tetragonal CNZr$_{4}$ (110) (No. 109), thickness t = 5.4 Å by v2-sregTM => vacuum work function 3.25 eV
monoclinic AuBi$_{2}$Cd$_{7}$Pd$_{8}$ (No. 5) by MACE-MPA-0 (machine-learned potential) => volume per atom 18.8 Å3/atom
LuPdAs (P31m), Au substituting for Pd, 1 in 9 by hybrid DFT (HSE06) (remark: doubtful: it includes the strain energy of another functional's geometry) => substitution energy E$_{sub}$ 1.59 eV
cubic CoFeTaTi (No. 216) by MACE-MPA-0 (machine-learned potential) => E$_{f}$ -0.26 eV atom⁻¹
hexagonal CoFe (No. 187) by MEAM (force field) => volume per atom 11.4 Å3/atom; vs experiment: CoFe (Pm-3m): volume 11.66 Å³/atom (diffraction)
monoclinic Au$_{3}$CuPd$_{2}$Sn$_{6}$ (No. 12) by DFT (PBEsol) => bulk modulus B 100 GPa
tetragonal HgS$_{4}$SnZn$_{2}$ (No. 111) by DFT (r2SCAN) => volume per atom 24.2 Å3/atom
monoclinic AlAuS$_{2}$ (No. 13) by DFT (r2SCAN) => shortest interatomic distance 2.335 Å
orthorhombic Co$_{2}$Fe$_{3}$Mn (No. 65) by DFT (PBEsol) => lattice parameter a 3.972 Å, b 11.92 Å, c lattice constant 2.785 Å, calculated density 8.574 g/cc, mean nearest-neighbor separation 2.419 Å, shortest interatomic distance 2.418 Å
monoclinic CuGeO$_{3}$ (010) (No. 14), thickness t = 13.5 Å by HISS => maximum atom-resolved spin moment 0.791 μ_B
Y6Ru5Ag (Immm), (001) surface, 14.3 Å film by PET-MAD-S 1.6 (machine-learned potential) => surface energy σ 1.74 J/m^2
monoclinic Pb$_{6}$Se$_{5}$ (No. 12), In replacing Pb (In$_\text{Pb}$) (site 2 of 2), 1-in-18 replacement by hybrid DFT (HSE06) (remark: doubtful: the cells may differ in a second way, such as a distortion that only some of them made, so their differences needn't come from the stated change) => density of electronic states g(E) within roughly 0.4 eV on either side of the Fermi level 0.159 states/eV per atom